DFT results

When Ba3SiS4O (R3m) (at 1 GPa) is calculated with PBEsol+SOC, the volume is 26.4 Å³/atom.

We ran GFN1-xTB (tight binding) on Al₄NAs₃ (Amm2, #38) (remark: doubtful: it relaxed to a cell whose proportions differ from the given one's by over 8%) and found that its volume is 18.3 Å³/atom.

We ran rSCAN on CdIn₂O₄ (cadmium indium oxide) (P4̄2m, #111) and found that its volume is 17.5 Å³/atom. Experiment gives CdIn2O4 (Fd-3m) a volume of 13.75 Å³/atom (diffraction).

We ran PET-OMat-S (machine-learned potential) on Al₆N₂P₃As (P3m1, #156) (+1% isotropic strain within the (0001) plane) and found that its volume is 17.8 Å³/atom.

When Al₆MoO₁₂ (aluminum molybdenum oxide) (R3̄, #148) is calculated with MS1, the volume is 9.1 Å³/atom.

When Mg₂Zn₃SSe₄ (R3m, #160) (+3% isotropic strain within the (101̄0) plane) is calculated with DFT-PBEsol, the volume is 23.9 Å³/atom.

When intermetallic Zr₂FeIr (P4/mmm, #123) is calculated with MACE-MPA-0 (machine-learned potential), the volume is 17.3 Å³/atom.

We ran DFT (r2SCAN) on RaN2 (C2/c) (-1.5% biaxial strain in the (010) plane) and found that its volume is 19.9 Å³/atom.

We ran SevenNet-l3i5+D3(BJ) (machine-learned potential) on Mg2GeO4 (I4/mmm) (at 16 GPa) and found that its volume is 9.6 Å³/atom. Experimentally, Mg2GeO4 (Fd-3m) at ambient pressure has a volume of 10.01 Å³/atom (diffraction).

We ran PET-OMat-S (machine-learned potential) on intermetallic Ta₂W₃Mo₂ (R3̄m, #166) and found that its volume is 16.5 Å³/atom.

We ran DFT (LDA) on Sn₂GeS₆ (P3̄m1, #164) and found that its volume is 20.7 Å³/atom.

We ran vdW-DF2 on Cu₂GeSe₃ (Cc, #9) and found that its volume is 24.9 Å³/atom. Measurements on Cu2GeSe3 (Cc) find a volume of 21.48 Å³/atom (293 K, diffraction).

We ran PET-OMAD-S (machine-learned potential) on BeHgGe₂As₄ (P1, #1) and found that its volume is 22.2 Å³/atom.

We ran DFT-PBEsol on CoAgCu3 (R3m) (-2% biaxial strain in the (0001) plane) and found that its volume is 12.0 Å³/atom.

We ran SOGGA on Ca₂MgAuN (calcium magnesium gold nitride) (P4/mmm, #123) and found that its volume is 19.4 Å³/atom.

We ran AM05 on BaAlBr6 (Fm-3m) and found that its volume is 45.2 Å³/atom.